Simulation summary

PBE+D3 predicts that trigonal Te (space group P3_121) (remark: without LO-TO splitting) has a top optical phonon of 128 cm⁻¹. As measured, Te (P3121) has a highest zone-centre phonon of 140 cm⁻¹ (trigonal, 300 K, Raman scattering).